orthorhombic TaPt2 [No. 71] (at 3 GPa) was studied in HSEsol (remark: without LO-TO splitting), where its maximum zone-center phonon frequency (no LO-TO splitting) equals 183 cm-1.
Within PBEsol, rock salt SnSe (remark: without LO-TO splitting) is found to have a maximum zone-center phonon frequency (no LO-TO splitting) of 36 cm-1.
CdZn4Te4S [I-4] was studied in r2SCAN (remark: without LO-TO splitting), where its maximum zone-center phonon frequency (no LO-TO splitting) equals 277 cm-1.
Within rev-vdW-DF2, delafossite LaCuO2 (remark: without LO-TO splitting) is found to have a maximum zone-center phonon frequency (no LO-TO splitting) of 627 cm-1. As measured, it has a highest zone-centre phonon of 652 cm⁻¹ (3-layer polytype, powder, Raman).